GaAlP2 (P3m1), (11-20) surface, 5.8 Å film
functional: revPBE+D3
EA: 4.40 eV

orthorhombic tin(II) selenide (Pnma)
functional: r2SCAN+rVV10
unit-cell parameter a: 11.60 angstrom
b: 4.131 angstrom
lattice parameter c: 4.568 angstrom
density ρ: 5.997 g/cm^3
average nearest-neighbour interatomic distance: 2.755 angstrom
average interlayer spacing: 5.802 angstrom
experimental value: a = 11.502, b = 4.153, c = 4.443 Å (alpha-SnSe, GeS type, orthorhombic Pnma, Pnma setting, powder x-ray diffraction, on the paper's own axes), density = 6.18 g/cm³ (orthorhombic distorted rock salt, 300 K)

rhombohedral RbYS2 (R-3m), (11-20) surface plane, 6.1-Å-thick slab
functional: r²SCAN
IP: 4.26 eV

trigonal GeSSe (P3m1)
functional: PET-OMat-S+D3(BJ) (machine-learned potential)
incompressibility: 37 GPa

orthorhombic HfZrTi2O8 (Cmm2), V_{Ti}^0 (site 1 of 2), 24 atoms/cell
functional: PBE
average outward relaxation of the first-neighbor shell around the defect: 0.165 angstrom
largest host-atom relaxation distance: 1.003 angstrom

MoPt2Si3 (Pmc21), neutral Pt vacancy (5-fold site), 24-atom cell, from the pure elements
functional: MACE-MPA-0 (machine-learned potential)
formation energy E_f: 2.13 eV

Ga2AlP2As (Cm)
functional: PBEsol
unit-cell parameter a: 12.94 angstrom
b: 3.905 angstrom
lattice parameter c: 5.518 angstrom
density ρ: 3.992 g/cm^3
average nearest-neighbour interatomic distance: 2.372 angstrom
β (conventional cell): 115.2 degrees

orthorhombic ZrTiSi2 (Pmn21), (100) surface plane, 7.5-Å-thick slab
functional: PBE
WF: 3.71 eV

CdSb-type zinc monoantimonide, (010) surface plane, 3.9-Å-thick slab
functional: HSE06@PBE
remark: doubtful
calculated E_gap: 1.41 eV
experimental value: bulk ZnSb (orthorhombic Pbca): band gap = 0.53 eV

trigonal SnGe4Si (P3m1), Sn_{Si}^0, 54-atom cell, chemical potentials of the pure elements
functional: PBE
formation energy E_f: -0.09 eV

orthorhombic WMo2 (Fmmm), (100) surface plane, 7.8-Å-thick slab
functional: r²SCAN
average nearest-neighbour interatomic distance: 2.597 angstrom
film thickness t from the outermost nuclear positions: 6.139 angstrom
minimum atomic pair distance r_min: 2.489 angstrom

hexagonal AlB2 (aluminium diboride) (P6/mmm), (11-20) surface plane, 7.5-Å-thick slab
functional: SevenNet-0 (machine-learned potential)
surface energy per unit area: 1.49 J/m^2